Simulation summary

| Formula | Space group | Case | Theory | Result | measured |
|---|---|---|---|---|---|
| Co2Ni3Th | P6/mmm | - | r2SCAN | magnetization M 0.59 Bohr magnetons per atom | - |
| CoFe3Rh4 | Im-3m | - | r2SCAN | magnetization M 2.04 Bohr magnetons per atom | - |
| BCdCuS3 | Cc | - | HSEsol | average volume per atom 16.7 Å³ per atom | - |
| As4Mn3Rb2Sn | Cm | transition: Néel | r²SCAN+rVV10 fit to orders, mean field | Néel temperature in the mean-field approximation from a fit to the energies of magnetic configurations 1222 K | - |
| silver(I) iodide | P42/ncm | - | r²SCAN+D4 | average volume per atom 34.3 Å³ per atom | AgI (P6mm): volume 34.45 Å³/atom (diffraction) |
| CuF6FeK2 | Fm-3m | - | r2SCAN | calculated bandgap 0.10 eV | - |
| BaSSe | P213 | - | r2SCAN | magnetization M 0.00 Bohr magnetons per atom | - |
| BaKNiO3 | P21/m | - | r²SCAN+U | average volume per atom 18.0 Å³ per atom | - |
| Br9Cs3P2 | R3m | - | r²SCAN+rVV10 | average volume per atom 32.7 Å³ per atom | - |
| AgTe2Tm | R-3m | - | HSEsol | density ρ 8.02 g/cc; decomposition energy ΔEd (compound minus competing phases) 74 meV atom⁻¹ | AgTe2Tm (trigonal, CuScS2 type, P3m1): density 7.93 g/cm³ (X-ray) |
| Cl2I2Ta | Immm | - | DD-r²SCANH with spin-orbit coupling | bandgap difference (lowest direct − fundamental, DD-r2SCANH) 0.00 eV | - |
| Co4F12Rb3 | P4/mmm | - | r2SCAN | density ρ 4.52 g/cc; decomposition energy ΔEd (compound minus competing phases) 36 meV atom⁻¹; E_coh 4.17 eV atom⁻¹ | - |